Calculations on cubic Lu4Bi3P (lutetium bismuth phosphide) [Pm-3m] with PET-MAD-S 1.6 (machine-learned potential) yield a B_0 of 63 GPa.
With MACE-MPA-0 (machine-learned potential), we obtain for orthorhombic MgRbHBr2 [Pmmm] a B_0 of 25 GPa.
Calculations on cubic intermetallic NiCd4 [Im-3m] with PET-OMat-S (machine-learned potential) yield a B_0 of 53 GPa.
Calculations on BaSeO3 [P21/m] (on the lattice of SrSeO3) with DFT-PBEsol yield a B_0 of 90 GPa.
Experiment gives SnO2 (cassiterite, P42/mnm) a bulk modulus of 200 GPa (isothermal). With r2SCAN+rVV10, we obtain for fluorite-type SnO2 a B_0 of 245 GPa.
With DFT-PBEsol, we obtain for tetragonal ZrSiN2 [P4/mmm] a B_0 of 205 GPa.
Measurements on InTe (I4/mcm) find a bulk modulus of 28.7 GPa (high-pressure diffraction). With DFT-PBEsol, we obtain for tetragonal InTe [I4/mcm] a B_0 of 26 GPa.
Calculations on Hf5TiC2N4 [P-3m1] with MACE-MPA-0 (machine-learned potential) yield a B_0 of 267 GPa.
With PET-OMat-S (machine-learned potential), we obtain for hexagonal Ta2CrN3 (tantalum chromium nitride) [P-6] a B_0 of 275 GPa.
With PBEsol+D3(BJ), we obtain for trigonal Al2NP [P3m1] a B_0 of 117 GPa.
Experimentally, SnMg2 (Fm-3m) has a bulk modulus of 41.3 GPa (Voigt average from measured stiffnesses). With PET-OMat-S (machine-learned potential), we obtain for cubic SnMg2 a B_0 of 38 GPa.
With PET-MAD-S 1.6 (machine-learned potential), we obtain for hexagonal intermetallic YAgMg [P-62m] a B_0 of 50 GPa.
With SevenNet-l3i5+D3(BJ) (machine-learned potential), we obtain for rhombohedral SbInSe2Te [R3m] a B_0 of 46 GPa.
Calculations on tetragonal intermetallic TaTi2W4Al [P4/mmm] with MACE-MPA-0 (machine-learned potential) yield a B_0 of 185 GPa.
Calculations on trigonal intermetallic MoTa3Co8 [P3m1] with EAM (force field) yield a B_0 of 186 GPa.
In experiments on Pt (Fm-3m), the bulk modulus is 278 GPa. With DFT-PBEsol, we obtain for cubic Pt [Fm-3m] a B_0 of 290 GPa.